{"compound": "MoNb3C2N2", "space_group": "P4/mmm", "method": "r²SCAN", "density of states within about 0.2 eV of the Fermi energy [states/eV per atom]": 0.427}
{"compound": "Fe6ZnGe", "space_group": "P4/mmm", "system": "+0.8% biaxial strain parallel to (001)", "method": "PBEsol+SOC", "density of states within about 0.2 eV of the Fermi energy [states/eV per atom]": 0.517, "maximum local spin moment [μB]": 2.451, "largest magnitude of the atomic orbital moment μL [μB]": 0.063}
{"compound": "CrB-type ZrSi", "system": "+2% biaxial strain parallel to (010)", "method": "HISS", "density of states within about 0.2 eV of the Fermi energy [states/eV per atom]": 0.222, "total energy per atom referenced to zero strain [meV/atom]": 15.54, "⟨σ∥⟩ (tension positive) [GPa]": 6.870}
{"compound": "WNi4Al3", "space_group": "I4/mmm", "method": "r²SCAN", "density of states within about 0.2 eV of the Fermi energy [states/eV per atom]": 0.499}
{"compound": "YCuInGa4", "space_group": "P4/mmm", "method": "AM05+SOC", "density of states within about 0.2 eV of the Fermi energy [states/eV per atom]": 0.398}
{"compound": "ScRh2Si2", "space_group": "I4/mmm", "method": "HISS", "density of states within about 0.2 eV of the Fermi energy [states/eV per atom]": 0.307}
{"compound": "BaPt2As", "space_group": "I-42d", "system": "at a pressure of 1.5 GPa", "method": "HISS", "density of states within about 0.2 eV of the Fermi energy [states/eV per atom]": 0.177}
{"compound": "Ti3In", "space_group": "I4/mmm", "method": "vdW-DF3-opt1", "density of states within about 0.2 eV of the Fermi energy [states/eV per atom]": 0.961, "⟨vF⟩ [10⁵ m/s]": 2.412, "ΔE (vs. Pm-3m phase) [meV/atom]": -2.52}
{"compound": "CoNiB2", "space_group": "Amm2", "system": "at a pressure of 8 GPa", "method": "LDA", "density of states within about 0.2 eV of the Fermi energy [states/eV per atom]": 0.498, "⟨vF⟩ [10⁵ m/s]": 3.377}
{"compound": "rock-salt HfN", "space_group": "Fm-3m", "system": "[110]–[001] shear strain: +5.4%", "method": "PBEsol", "density of states within about 0.2 eV of the Fermi energy [states/eV per atom]": 0.289, "⟨vF⟩ [10⁵ m/s]": 10.96, "unscreened plasma energy averaged over polarisation directions [eV]": 9.150, "ρ0λ averaged over transport directions [10⁻¹⁶ Ω m²]": 6.750, "shear stress [GPa]": 6.291, "observed": "HfN (Fm-3m): plasma energy = 7.3 eV (film, 295 K, Drude-Lorentz fit to published optical spectra)"}
{"compound": "Ir2PdGa3", "space_group": "P4/mmm", "system": "+4.5% shear strain between [100] and [001]", "method": "SCAN", "density of states within about 0.2 eV of the Fermi energy [states/eV per atom]": 0.216}
{"compound": "WRuCoPt", "space_group": "Pmmm", "method": "MS-B86bl", "density of states within about 0.2 eV of the Fermi energy [states/eV per atom]": 0.519, "⟨vF⟩ [10⁵ m/s]": 4.106, "electron spin polarization in an energy window around EF [%]": 12.93, "maximum local spin moment [μB]": 1.203}
{"compound": "CaMnRhP2", "space_group": "I-4m2", "system": "-1% [100] uniaxial strain", "method": "r²SCAN", "density of states within about 0.2 eV of the Fermi energy [states/eV per atom]": 0.374, "total energy per atom referenced to zero strain [meV/atom]": 1.170, "uniaxial stress σ (positive in tension) [GPa]": -2.381}
{"compound": "Si3C", "space_group": "P-4m2", "system": "ε_biax = +1.6% in the (001) plane, all other strains zero", "method": "HSE06", "density of states within about 0.2 eV of the Fermi energy [states/eV per atom]": 0.046}
{"compound": "Sr2Au3Ge", "space_group": "R-3m", "system": "ε_biax = +1.5% in the (0001) plane, all other strains zero", "method": "SCAN", "density of states within about 0.2 eV of the Fermi energy [states/eV per atom]": 0.376}
{"compound": "ScHf2N", "space_group": "Cmmm", "method": "r²SCAN+SOC", "density of states within about 0.2 eV of the Fermi energy [states/eV per atom]": 0.685, "⟨vF⟩ [10⁵ m/s]": 3.570}
{"compound": "Sn2S2SeTe", "space_group": "P3m1", "method": "HSE06", "density of states within about 0.2 eV of the Fermi energy [states/eV per atom]": 0.154}
{"compound": "Y2Cu3Zn", "space_group": "Cm", "method": "r²SCAN+SOC", "density of states within about 0.2 eV of the Fermi energy [states/eV per atom]": 0.628}
{"compound": "AgAl6", "space_group": "C2/m", "system": "at the lattice parameters of CuAl6", "method": "HSE06", "density of states within about 0.2 eV of the Fermi energy [states/eV per atom]": 0.333}
{"compound": "VPd", "space_group": "P4/nmm", "method": "r²SCAN", "density of states within about 0.2 eV of the Fermi energy [states/eV per atom]": 0.990, "unscreened plasma energy averaged over polarisation directions [eV]": 5.080, "free-carrier plasma energy in the ab plane [eV]": 5.707, "ρ0λ averaged over transport directions [10⁻¹⁶ Ω m²]": 8.153, "ρλ perpendicular to the c-axis [10⁻¹⁶ Ω m²]": 6.439, "ρλ product along [001] [10⁻¹⁶ Ω m²]": 17.43}
{"compound": "Sc3PtRh2Ga3", "space_group": "P-62m", "method": "MS2", "density of states within about 0.2 eV of the Fermi energy [states/eV per atom]": 0.664}
{"compound": "Ta2WTi", "space_group": "Fm-3m", "method": "HSE06", "density of states within about 0.2 eV of the Fermi energy [states/eV per atom]": 1.152, "⟨vF⟩ [10⁵ m/s]": 5.340}
{"compound": "TaRuC", "space_group": "P-62m", "method": "r²SCAN", "density of states within about 0.2 eV of the Fermi energy [states/eV per atom]": 0.501}
{"compound": "Ti2Au", "space_group": "I4/mmm", "method": "r²SCAN", "density of states within about 0.2 eV of the Fermi energy [states/eV per atom]": 0.426, "⟨vF⟩ [10⁵ m/s]": 4.099}
{"compound": "NaTlTe2", "space_group": "P-6m2", "method": "SCAN+rVV10", "density of states within about 0.2 eV of the Fermi energy [states/eV per atom]": 0.058}
{"compound": "HfScCu", "space_group": "I4mm", "method": "MS2", "density of states within about 0.2 eV of the Fermi energy [states/eV per atom]": 1.371, "⟨vF⟩ [10⁵ m/s]": 2.179}
{"compound": "PdAuZn", "space_group": "I4mm", "system": "ε_biax = +2.25% in the (001) plane, all other strains zero", "method": "r²SCAN", "density of states within about 0.2 eV of the Fermi energy [states/eV per atom]": 0.308, "⟨vF⟩ [10⁵ m/s]": 8.646, "total energy per atom referenced to zero strain [meV/atom]": 13.60, "⟨σ∥⟩ (tension positive) [GPa]": 5.835}
{"compound": "Ti4W", "space_group": "I4/m", "method": "TASK", "density of states within about 0.2 eV of the Fermi energy [states/eV per atom]": 1.397}
{"compound": "La2CoSn", "space_group": "R3m", "method": "LDA", "remark": "doubtful: the average over energy may be far from the value at the Fermi level itself, and can even change the other way", "density of states within about 0.2 eV of the Fermi energy [states/eV per atom]": 0.959}
{"compound": "CoPtNiSi3", "space_group": "R3m", "method": "LDA", "density of states within about 0.2 eV of the Fermi energy [states/eV per atom]": 0.514}
{"compound": "ScZrGe2As2", "space_group": "P4mm", "method": "HSE06", "density of states within about 0.2 eV of the Fermi energy [states/eV per atom]": 0.348}
{"compound": "Ti3N", "space_group": "R-3c", "method": "HSE06", "density of states within about 0.2 eV of the Fermi energy [states/eV per atom]": 0.513, "isotropic shear modulus μ (Hill approximation) [GPa]": 97.00, "E_Hill [GPa]": 246.2, "C11 [GPa]": 309.5, "C12 [GPa]": 112.0, "C13 [GPa]": 107.4}